Within PBEsol, hexagonal cadmium selenide ((0001) biaxial strain, ε = +0.75%) is found to have a cell volume per atom of 28 Å^3/atom. In experiments on unstrained CdSe (P63mc), the volume is 28.05 Å³/atom (diffraction). Within SCAN, BaSrHf₂O₆ (P4/mmm) (uniaxial strain ∥ [001]: -0.5%) is found to have a strain energy Es of 0.422 meV atom⁻¹ and a uniaxial stress (tension positive) of -1.704 GPa. Within r2SCAN, TaVO5 (Cmcm) (at 2 GPa) is found to have a unit-cell edge length a of 6.948 Å, a cell length b of 8.829 Å, a c-axis length of 7.035 Å, a density ρ of 4.800 g cm⁻³, an avg. NN distance rNN of 1.802 Å and a minimum distance from O to its nearest neighbors of 1.748 Å. Ca2Ge (Pnma) (-0.5% biaxial strain in the (001) plane) was studied in WC, where its calculated energy band gap equals 0.2 eV. NbSiC₂ (P3m1) ((0001) biaxial strain, ε = -2%) was studied in PET-OMAD-S (machine-learned potential), where its strain energy Es equals 11.07 meV atom⁻¹ and its average in-plane stress (tensile positive) equals -7.349 GPa. YCrB₂ (P6₃/mmc) was studied in PBE, where its calculated E_CBM − E_VBM over the mesh k-points only (may exceed the true Eg, taken as 0 if below 0.1 eV) equals 0.00 eV. PtNi₇Si₈ (Cm) (under 7.5 GPa) was studied in rev-vdW-DF2, where its DOS near EF (about ±0.4 eV) equals 0.274 states/eV per atom. Within PBE0, HfSnSSe3 (P3m1) (+1% biaxial strain in the (0001) plane) is found to have a calculated smallest valence-to-conduction band gap at the same k-point of 2.699 eV.